NaSbF4 (sodium tetrafluoroantimonate) in R-3m, no. 166 by LDA => volume 13.4 Å³ per atom [observed: NaSbF4 (P21/c): volume 15.89 Å³/atom (diffraction)]
Pd2CoNiO4 in P2/m, no. 10 by r²SCAN => net magnetic moment 0.15 μB per atom
InBN2 in P3m1, no. 156, under an applied pressure of 4 GPa by PBEsol => lowest optical phonon at the zone centre (negative if imaginary) 182.1 cm⁻¹
Al4SbAs2P in P-42m, no. 111 by PET-OMat-S (machine-learned potential) => shear modulus (Hill average) 36.45 GPa, Young's modulus (Hill average) 91.94 GPa, elastic constant C11 96.97 GPa, elastic constant C12 46.89 GPa, elastic constant C13 47.81 GPa, elastic constant C33 98.01 GPa
ZrTiO4 in I-4m2 by PET-MAD-S 1.6 (machine-learned potential) => volume 12.9 Å³ per atom
MgSc2V2Cd in Cmmm, no. 65 by PBEsol => volume 18.6 Å³ per atom
alpha-tin monoxide in P4/nmm, no. 129, +2% biaxial strain parallel to (001) by vdW-DF => volume 21.6 Å³ per atom [observed: unstrained SnO (P4/nmm): volume 17.46 Å³/atom (diffraction)]
K2TaNbO6 in P4/mmm, no. 123 by PBEsol => lattice constant a 3.988 Å, lattice constant c 7.976 Å, density 5.864 g/cm³, mean distance to the nearest neighbour 2.157 Å, shortest distance from K to its first shell of neighbours 2.813 Å, longest distance from K to its first shell of neighbours 2.827 Å